DFT results

We ran DFT (r2SCAN) on monoclinic Cd₂SnHg₃Te₆ in No. 8 and found that its lattice constant a is 14.41 Å, its lattice constant b is 4.329 Å, its lattice constant c is 12.30 Å, its density is 8.206 g/cm³, its mean distance to the nearest neighbour is 3.010 Å and its β of the conventional cell is 115.5 °. We ran HSE06+D3 on rhombohedral C₄Cl₃CoO₄Sn in No. 146 and found that its lattice constant a is 10.12 Å, its lattice constant c is 9.257 Å, its density is 2.401 g/cm³ and its mean distance to the nearest neighbour is 1.554 Å. When Ti2In in Cmcm is calculated with DFT-PBEsol, the lattice constant a is 3.102 Å, the lattice constant b is 14.44 Å, the lattice constant c is 4.798 Å, the density is 6.508 g/cm³ and the mean distance to the nearest neighbour is 2.792 Å. We ran DFT (r2SCAN) on monoclinic SnSbSe₂ in No. 11 and found that its lattice constant a is 5.058 Å, its lattice constant b is 4.117 Å, its lattice constant c is 11.22 Å, its density is 5.670 g/cm³, its mean distance to the nearest neighbour is 2.653 Å and its β of the conventional cell is 92.44 °. When tetragonal FePt₃Pd₁₂ in No. 123 (pressure: 5 GPa) is calculated with DFT-PBEsol, the lattice constant a is 3.839 Å, the lattice constant c is 15.38 Å, the density is 14.06 g/cm³, the mean distance to the nearest neighbour is 2.694 Å, the shortest distance from Pd to its first shell of neighbours is 2.659 Å and the longest distance from Pd to its first shell of neighbours is 2.760 Å. When orthorhombic V₄CuNi₃ in No. 42 (+1.5% (001) biaxial strain) is calculated with DFT (r2SCAN), the lattice constant a is 5.024 Å, the lattice constant b is 8.476 Å, the lattice constant c is 9.031 Å, the density is 7.659 g/cm³, the mean distance to the nearest neighbour is 2.507 Å and the shortest distance from Cu to its first shell of neighbours is 2.512 Å. We ran DFT (r2SCAN) on Zr2Mo2C3 in R-3m and found that its lattice constant a is 3.181 Å, its lattice constant c is 31.17 Å, its density is 7.483 g/cm³ and its mean distance to the nearest neighbour is 2.202 Å. We ran hybrid DFT (HSE06) on Cd6S2Se3Te in Cm (+1.6% biaxial strain in the (001) plane) and found that its lattice constant a is 16.27 Å, its lattice constant b is 4.404 Å, its lattice constant c is 10.13 Å, its density is 5.239 g/cm³, its mean distance to the nearest neighbour is 2.622 Å and its shortest distance from Se to its first shell of neighbours is 2.629 Å. We ran DFT (r2SCAN) on monoclinic Ba₂Bi₂O₅ in No. 14 and found that its lattice constant a is 7.415 Å, its lattice constant b is 7.542 Å, its lattice constant c is 6.169 Å, its density is 7.568 g/cm³, its mean distance to the nearest neighbour is 2.212 Å and its β of the conventional cell is 100.7 °. Measurements on Ba2Bi2O5 (P21/c) find a = 7.341, b = 7.579, c = 6.072 Å (synchrotron X-ray and neutron powder diffraction, on the paper's own axes). We ran DFT (r2SCAN) on ε-Bi₂O₃ in No. 56 (-3.6% (001) biaxial strain) and found that its lattice constant a is 4.902 Å, its lattice constant b is 12.23 Å, its lattice constant c is 5.681 Å, its density is 9.084 g/cm³, its mean distance to the nearest neighbour is 2.119 Å and its shortest distance from O to its first shell of neighbours is 2.105 Å. Experiment gives Bi2O3 (Pccn) a = 4.955, b = 12.73, c = 5.585 Å (293 K, diffraction, on the paper's own axes). Experiment gives unstrained Bi2O3 (bismite, P21/c) a density of 9 g/cm³. When tetragonal Sc₅P₄S in No. 139 (pressure: 6 GPa) is calculated with DFT (r2SCAN), the lattice constant a is 3.681 Å, the lattice constant c is 26.02 Å, the density is 3.587 g/cm³, the mean distance to the nearest neighbour is 2.578 Å, the shortest distance from Sc to its first shell of neighbours is 2.567 Å and the longest distance from Sc to its first shell of neighbours is 2.640 Å. When LuIrAl in P-62m (-1.2% biaxial strain in the (0001) plane) is calculated with DFT (r2SCAN), the lattice constant a is 6.843 Å, the lattice constant c is 4.037 Å, the density is 11.99 g/cm³, the mean distance to the nearest neighbour is 2.691 Å, the shortest distance from Ir to its first shell of neighbours is 2.607 Å and the longest distance from Ir to its first shell of neighbours is 2.886 Å. When trigonal MgCeNi₂P₂ in No. 164 is calculated with DFT (r2SCAN), the lattice constant a is 3.907 Å, the lattice constant c is 7.069 Å, the density is 6.109 g/cm³ and the mean distance to the nearest neighbour is 2.447 Å. When triclinic RuN₄ in No. 2 is calculated with DFT (r2SCAN), the lattice constant a is 3.163 Å, the lattice constant b is 3.810 Å, the lattice constant c is 3.875 Å, the density is 6.186 g/cm³ and the mean distance to the nearest neighbour is 1.478 Å. When orthorhombic CoB in No. 62 (+1.5% (100) biaxial strain) is calculated with DFT (r2SCAN), the lattice constant a is 5.040 Å, the lattice constant b is 3.090 Å, the lattice constant c is 3.944 Å, the density is 7.542 g/cm³, the mean distance to the nearest neighbour is 1.960 Å and the shortest distance from B to its first shell of neighbours is 1.862 Å. As measured, CoB (Pnma) has a = 5.25, b = 3.042, c = 3.956 Å (powder X-ray diffraction, on the paper's own axes). As measured, unstrained CoB (Pnma) has a density of 7.25 g/cm³ (291 K). When monoclinic Cs₂U₂O₇ in No. 12 (+2.25% (001) biaxial strain) is calculated with DFT (r2SCAN), the lattice constant a is 14.90 Å, the lattice constant b is 4.434 Å, the lattice constant c is 7.426 Å, the density is 6.339 g/cm³, the mean distance to the nearest neighbour is 2.165 Å and the shortest distance from O to its first shell of neighbours is 1.841 Å. We ran DFT-PBEsol on monoclinic ZnV₂O₆ in No. 5 and found that its lattice constant a is 9.785 Å, its lattice constant b is 3.600 Å, its lattice constant c is 6.737 Å, its density is 3.716 g/cm³, its mean distance to the nearest neighbour is 1.737 Å and its β of the conventional cell is 97.40 °. As measured, it has a density of 4350 kg/m³. We ran DFT (r2SCAN) on Ru2Al3Ga in C2 and found that its lattice constant a is 4.702 Å, its lattice constant b is 8.017 Å, its lattice constant c is 4.962 Å, its density is 7.095 g/cm³, its mean distance to the nearest neighbour is 2.564 Å and its β of the conventional cell is 118.0 °. We ran DFT-PBEsol on tetragonal ScU₃Cu₈Si₈ in No. 107 (+1.5% (001) biaxial strain) and found that its lattice constant a is 5.674 Å, its lattice constant c is 18.84 Å, its density is 8.168 g/cm³, its mean distance to the nearest neighbour is 2.449 Å, its shortest distance from Cu to its first shell of neighbours is 2.252 Å and its longest distance from Cu to its first shell of neighbours is 2.379 Å. We ran DFT-PBEsol on tetragonal SmAg₂Ge₂ in No. 139 and found that its lattice constant a is 4.284 Å, its lattice constant c is 10.81 Å, its density is 8.564 g/cm³ and its mean distance to the nearest neighbour is 2.663 Å. In experiments on SmAg2Ge2 (I4/mmm), a = 4.226, c = 11.045 Å (powder X-ray diffraction of crushed crystals). We ran DFT-PBEsol on orthorhombic CoPd in No. 51 (pressure: 20 GPa) and found that its lattice constant a is 4.123 Å, its lattice constant b is 2.577 Å, its lattice constant c is 4.429 Å, its density is 11.67 g/cm³, its mean distance to the nearest neighbour is 2.504 Å and its mean distance from the Pd site to its 12 nearest neighbours is 2.560 Å. When orthorhombic CoNi in No. 62 is calculated with DFT (r2SCAN), the lattice constant a is 4.215 Å, the lattice constant b is 4.007 Å, the lattice constant c is 5.025 Å, the density is 9.206 g/cm³ and the mean distance to the nearest neighbour is 2.441 Å. When tetragonal CsK₂RhO₂ in No. 139 (+2% (001) biaxial strain) is calculated with hybrid DFT (HSE06), the lattice constant a is 5.495 Å, the lattice constant c is 9.797 Å, the density is 3.884 g/cm³, the mean distance to the nearest neighbour is 2.377 Å, the shortest distance from Cs to its first shell of neighbours is 3.023 Å and the longest distance from Cs to its first shell of neighbours is 3.023 Å. We ran hybrid DFT (HSE06) on ZnP2 in Pna21 and found that its lattice constant a is 9.293 Å, its lattice constant b is 5.129 Å, its lattice constant c is 5.017 Å, its density is 3.537 g/cm³, its mean distance to the nearest neighbour is 2.234 Å and its shortest distance from P to its first shell of neighbours is 2.166 Å. When ZnP2 (phase not stated) is measured, the density is 3.51 g/cm³.